At the TASK level, Pb2CuWO6 [Fm-3m, cubic] (cell parameters taken from Pb2MnWO6) shows a net spin moment of 0.10 μB per atom.
At the AM05+SOC level, VSe2 [P-3m1] (spins alternating (0001) planes) (remark: doubtful) shows a net spin moment of 0.00 μB per atom.
According to HSE12s, manganese(II) hexafluorotitanate (MnTiF$_6$) [P-1, no. 2] (-1% (010) biaxial strain) has a net spin moment of 0.00 μB per atom.
According to r2SCAN meta-GGA, FeIO$_6$Rb [P312, no. 149] (at a pressure of 20 GPa) has a net spin moment of 0.22 μB per atom.
According to rev-vdW-DF2, Mn$_2$Se$_6$Ti [P-3m1, no. 164] (at a pressure of 1 GPa) has a net spin moment of 0.60 μB per atom.
According to rev-vdW-DF2, Te$_4$Ti$_3$ [R-3m, no. 166] (in the unit cell of Sn$_3$Te$_4$) has a net spin moment of 0.53 μB per atom.
At the r2SCAN meta-GGA level, Co$_4$NiPd [P3m1, no. 156] (in the unit cell of PtCo$_4$Pd) shows a net spin moment of 1.44 μB per atom.
According to PBEsol+SOC, plutonium(III) fluoride (PuF$_3$) [P6$_3$/m, no. 176] has a net spin moment of 1.17 μB per atom.
According to rMS-RPBEl, Ag$_3$Ti$_2$ [I4/mmm, no. 139] has a net spin moment of 0.44 μB per atom.
According to DFT (PBEsol), AlCoIr [F-43m, no. 216] (++− spin pattern) has a net spin moment of 0.25 μB per atom.
According to HSE06 hybrid DFT, Br$_2$FHKV [Pmmm, no. 47] (in the unit cell of KVHFCl$_2$) has a net spin moment of 0.33 μB per atom.
According to DFT-LDA, C$_2$FeY$_2$ [C2/m, no. 12] (FM state) has a net spin moment of 0.11 μB per atom.
According to HSE06 hybrid DFT, I$_3$N$_3$U$_2$ [Pm, no. 6] has a net spin moment of 0.04 μB per atom.
According to r2SCAN meta-GGA, Bi$_2$EuMg [I4/mmm, no. 139] has a net spin moment of 1.73 μB per atom.
According to MS-B86bl, CoGa$_5$Pd$_4$ [P4/mmm, no. 123] has a net spin moment of 0.09 μB per atom.
According to SCAN+rVV10, manganese(II) molybdate (MnMoO$_4$) [C2/c, no. 15] (remark: not the ground state) has a net spin moment of 0.83 μB per atom.
According to DFT (PBEsol), Ba3CoNb2O9 [P-3m1] (+2.25% shear strain between [0001] and [11-20]) has a net spin moment of 0.20 μB per atom. Experimentally, unstrained Ba3CoNb2O9 (P-3m1) has a saturation moment per atom of 0.14 μB (powder, in a saturating field, 0.64 K, high-field VSM).
According to OFR2, CsKRhF6 [P3m1] has a net spin moment of 0.11 μB per atom.
At the r2SCAN meta-GGA level, CrBi4Te7 [C2/m] (+1.6% biaxial strain in the (010) plane, other dimensions held) shows a net spin moment of 0.33 μB per atom.
According to DFT (PBEsol), AgCoO$_6$Y$_2$ [R-3, no. 148] has a net spin moment of 0.20 μB per atom.
According to BEEF-vdW, C$_{12}$H$_{36}$Cl$_{12}$O$_6$S$_6$Tc$_3$ [P-1, no. 2] (at a pressure of 3 GPa) has a net spin moment of 0.12 μB per atom.
According to r2SCAN meta-GGA, C$_2$GeMn$_4$Sc$_2$Si [Amm2, no. 38] (sheared by +6.75% between the [100] and [001] axes) has a net spin moment of 0.70 μB per atom.
At the DFT-LDA level, MnNbO$_3$ [R-3c, no. 167] shows a net spin moment of 0.85 μB per atom.
At the HSEsol level, Br$_3$Cs$_2$I$_3$Mo [P-3m1, no. 164] shows a net spin moment of 0.22 μB per atom.
According to HISS, In3TiSn2O6 [C2/c] has a net spin moment of 0.13 μB per atom.
According to r2SCAN meta-GGA, C$_{30}$H$_{16}$N$_9$ [P-1, no. 2] (at a pressure of 2 GPa) has a net spin moment of 0.02 μB per atom.
According to HSE06 hybrid DFT, Mn$_3$Pt$_5$ [P2/m, no. 10] (+1% (001) biaxial strain) has a net spin moment of 0.00 μB per atom.
At the DFT (PBEsol) level, CrNi$_6$Sb [P4/mmm, no. 123] (under uniaxial strain of +0.8% in the [110] direction) shows a net spin moment of 0.30 μB per atom.
At the r²SCAN+SOC level, C$_2$FeSc [Amm2, no. 38] (-0.8% (001) biaxial strain) shows a net spin moment of 0.35 μB per atom.
According to DFT (PBEsol), CoHf$_4$Ru$_3$ [Pmmm, no. 47] (+0.5% (001) biaxial strain) has a net spin moment of 0.08 μB per atom.
According to DFT (PBEsol), AlFe$_7$ [I4/mmm, no. 139] has a net spin moment of 1.75 μB per atom.
According to HSE06 hybrid DFT, C$_2$H$_4$N$_2$NiO$_4$ [P2$_1$/c, no. 14] (remark: not the ground state) has a net spin moment of 0.15 μB per atom.